DFT results

## CeCu2Si2 (No. 139)
revPBE results
volume per atom: 17 Å^3/atom
measured: volume 16.59 Å³/atom (198 K, diffraction)

## Cr5Ge3 (No. 140)
GGA-PBEsol results
volume per atom: 12 Å^3/atom